First-principles data

We ran PBE+U on CoBi2VO6 [C2/c, no. 15] and found that its net magnetic moment μ is 0.4 μB/atom.

When HfWRu2 [Pmmm, no. 47] is calculated with PBE, the formation enthalpy is -0.2 eV per atom.

We ran PBE on In2PSb [P-4m2, no. 115] (remark: without LO-TO splitting) and found that its highest-frequency Γ mode without LO–TO splitting is 261 1/cm.

When In3AlGa2P6 [P31m] is calculated with vdW-DF-cx, the electron effective mass is 0.14 m₀.

We ran PBEsol on Hf2N2O [Cm, no. 8] (+4.5% shear strain between [010] and [100]) and found that its avg. NN distance rNN is 2.092 Å, its shortest Hf–neighbor distance in the first coordination shell is 2.030 Å and its first-shell Hf bond distance (max.) is 2.670 Å.

When Al2PAs [P3m1, no. 156] is calculated with r2SCAN, the cell parameter a is 3.935 Å, the unit cell dimension c is 19.42 Å, the ρ is 3.059 g/cm^3, the avg. NN distance rNN is 2.401 Å, the shortest P–neighbor distance in the first coordination shell is 2.381 Å and the first-shell P bond distance (max.) is 2.398 Å.

We ran PBE+D3(BJ) on Cs2Te3 [Cmc2_1, no. 36] (+0.75% shear strain between [100] and [010]) and found that its harmonic average of the effective mass of holes over crystal directions is 1.042 m₀.

When Ca2SnZrO6 [Fm-3m] (at 5 GPa) is calculated with PBEsol, the lowest q = 0 optical phonon frequency ν_opt (minus sign if imaginary) is -245.8 1/cm.

We ran PBEsol on PbTiO2Te [I4mm, no. 107] (at 5 GPa) and found that its cell parameter a is 3.599 Å, its unit cell dimension c is 12.63 Å, its ρ is 8.415 g/cm^3, its avg. NN distance rNN is 2.281 Å, its shortest Ti–neighbor distance in the first coordination shell is 1.966 Å and its first-shell Ti bond distance (max.) is 1.966 Å.

When LaCu2 [P6/mmm] is calculated with PET-OMat-S (machine-learned potential) (remark: without LO-TO splitting), the highest-frequency Γ mode without LO–TO splitting is 177 1/cm.

We ran PBEsol on PtPdSi [P3m1, no. 156] (+3% shear strain between [1-100] and [0001]) and found that its electronic density of states near the Fermi level (within about 0.2 eV) is 0.281 states/eV per atom.

We ran SevenNet-l3i5+D3(BJ) (machine-learned potential) on Cu10Hg2Sb4S13 [I-42m, no. 121] and found that its average volume per atom is 19 A^3/atom.

Experimentally, SrNbO3 (cubic perovskite, Pm-3m) at ambient pressure has a = 4.02 Å. We ran PBE on cubic perovskite SrNbO3 [Pm-3m] (at 5 GPa) and found that its cell parameter a is 4.026 Å, its ρ is 5.817 g/cm^3, its avg. NN distance rNN is 2.179 Å and its mean distance between the niobium site and the 6 closest atoms is 2.013 Å.

When AsN [Cmc21] is calculated with rev-vdW-DF2, the average volume per atom is 15 A^3/atom.

In the lab, TiS (R-3m) shows a volume of 14.86 Å³/atom (diffraction). We ran PBE on TiS [P-6m2] and found that its average volume per atom is 15 A^3/atom.

In experiments on Rb3Sb (P63/mmc), a = 6.28 Å (Na3As type). In experiments on Rb3Sb (cubic), the density is 3.64 g/cm³ (X-ray density). We ran PBEsol on hexagonal Rb3Sb [P6_3/mmc, no. 194] and found that its cell parameter a is 6.289 Å, its unit cell dimension c is 11.13 Å, its ρ is 3.295 g/cm^3, its avg. NN distance rNN is 3.662 Å, its shortest Sb–neighbor distance in the first coordination shell is 3.631 Å and its first-shell Sb bond distance (max.) is 4.084 Å.